Simulation summary

Calculations on Hf3SSe4Te (P3m1) (+1% [11-20] uniaxial strain) with LAK yield an average DOS within approximately ±0.2 eV of the Fermi level of 0.136 states/eV per atom.
Calculations on LaYRhGe (Amm2) with MS-B86bl yield a formation energy of -0.84 eV/atom.
With r²SCAN, we obtain for W2RuPt (P4/mmm) a length of lattice vector a of 3.899 angstrom, a c-axis length of 3.930 angstrom, a crystallographic density D_x of 18.45 g/cm^3 and an average nearest-neighbor distance ⟨d_NN⟩ of 2.757 angstrom.
Calculations on Sn6SiGe5 (Cm) with GFN1-xTB (tight binding) yield a cell volume per atom of 28.0 Å³/atom.
With HISS, we obtain for Cd3SeC3 (P-6m2) a calculated energy band gap of 0.00 eV.
Calculations on FeNbF6 (Fm-3m) (+1% biaxial strain in the (001) plane) with r²SCAN (remark: doubtful: the run may have ended in a false, metastable or unconverged electronic or spin state; without LO-TO splitting) yield an ω_max(Γ) of 572 cm^-1.
With PBEsol, we obtain for CoAu5 (Cmmm) (remark: not the ground state) an isotropic aggregate V_P of 3.394 km/s, an isotropic aggregate V_S of 1.209 km/s and a Debye temperature from elastic constants of 162.0 K.
Calculations on Sr2NbO4 (I4/mmm) (+2% [110] uniaxial strain) with r²SCAN yield a cell volume per atom of 14.7 Å³/atom.
With PBEsol, we obtain for rock salt BaO (+2.4% (001) biaxial strain, out-of-plane dimension fixed) (remark: without LO-TO splitting) an ω_max(Γ) of 98 cm^-1. Experimentally, unstrained BaO (Fm-3m) has a highest zone-centre phonon of 146 cm⁻¹ (infrared TO mode).
Calculations on Ni2CuIn4 (I4/mmm) with AM05 (remark: doubtful) yield an average DOS within approximately ±0.2 eV of the Fermi level of 0.381 states/eV per atom.
Calculations on PbSiC (Imm2) with PET-OMat-S (machine-learned potential) yield a lowest Γ-point phonon frequency excluding acoustic modes (imaginary reported as negative) of 57.20 cm^-1.
With r²SCAN, we obtain for Au2AgGa (P4/mmm) (on the lattice of Pd2AgGa) a ρ_ph(300 K) in the ab plane of 5.235 micro-ohm cm, a phonon-limited resistivity along the c axis at 300 K of 6.410 micro-ohm cm, a total EPC strength λ of 0.360 and an electron mean free path at 300 K of 16.50 nm.
Calculations on MgCuP (F-43m) with LDA yield a formation energy of -0.39 eV/atom.
With PBEsol, we obtain for ZnCu3 (Fm-3m) a formation energy of -0.05 eV/atom. When ZnCu3 (phase not stated) is measured, the formation enthalpy is -30.1 kJ/mol (298 K).
With r2SCAN+D3(BJ)+SOC, we obtain for InGa5Te3Se3 (Cm) (+2% [010] uniaxial strain) a calculated minimum direct band gap of 1.193 eV.
Calculations on MgSn2S2Se (Immm) (same cell size and shape as MgPb2S2Se) with r²SCAN yield a calculated energy band gap of 0.39 eV.